First-principles data

When monoclinic TaBiV₂O₁₀ (space group Pm) is calculated with PBE0, the theoretical smallest direct gap is 2.574 eV.
We ran DFT-PBEsol on zinc-blende BeSe (space group F4̄3m) (+3% [110]/[001] shear strain) and found that its theoretical smallest direct gap is 4.058 eV. Experiment gives unstrained BeSe (zincblende, F-43m) a smallest direct gap of 5.5 eV (direct gap at zone centre).
When tetragonal SnGeSi₁₄ (space group P4̄2m) is calculated with DFT-HSE06, the theoretical smallest direct gap is 0.884 eV.
When monoclinic HfTi₃O₈ (space group P2) (uniaxial strain ε = -2% along [001]) is calculated with revPBE, the theoretical smallest direct gap is 2.865 eV.
When tetragonal perovskite PbTiO₃ ((001)-plane biaxial strain: -1%) is calculated with B3LYP, the theoretical smallest direct gap is 4.197 eV.
We ran PBE0 on Al2NP (space group R3m) (-2.25% uniaxial strain along [0001]) and found that its theoretical smallest direct gap is 1.158 eV.
We ran r²SCAN+rVV10 on tetragonal La₂Ag₂Zr₃O₁₀ (space group I4/mmm) and found that its theoretical smallest direct gap is 2.291 eV.
We ran GW (G0W0@PBE) on rhombohedral CsBe₂BO₃F₂ (space group R32) and found that its theoretical smallest direct gap is 8.714 eV. In experiments on CsBe2BO3F2 (R32), the optical gap is 8.23 eV (UV absorption edge).
When hexagonal La₂O₃ (uniaxial strain ε = +1% along [0001]) is calculated with DFT-PBE, the theoretical smallest direct gap is 3.972 eV. Measurements on La2O3 (C-form, Ia-3) find an optical gap of 5.6 eV (film, onset of strong absorption, UV absorption edge).
We ran DFT-HSE06 on Ga2AlAs3 (space group P3m1) (-0.8% biaxial strain in the (10-10) plane) and found that its theoretical smallest direct gap is 1.380 eV.
When rhombohedral GeSi₂N₄ (space group R3m) is calculated with DFT-r2SCAN, the theoretical smallest direct gap is 3.204 eV.
When triclinic YInGeSiO₇ (space group P1) (biaxially strained by +2% in the (001) plane, cell otherwise fixed) is calculated with HSE06@PBE, the theoretical smallest direct gap is 4.511 eV.
When t-ZrO₂ is calculated with HSE06@PBE, the theoretical smallest direct gap is 6.206 eV. Measurements on ZrO2 (tetragonal, P42/nmc) find a smallest direct gap of 5.87 eV (film, nanostructure, 5 nm layers in Al2O3 nanolaminate, Al2O3 absorption subtracted, optical transmission and reflection).
We ran HSE06@PBE on gamma-P₃N₅ (space group Imm2) and found that its theoretical smallest direct gap is 4.784 eV.
We ran HSE06@PBE on monoclinic MgCd₂ZnS₄ (space group Pm) (biaxially strained by +2.4% in the (001) plane, cell otherwise fixed) and found that its theoretical smallest direct gap is 2.545 eV.
We ran DFT-PBEsol on skutterudite IrSb₃ and found that its theoretical smallest direct gap is 0.175 eV.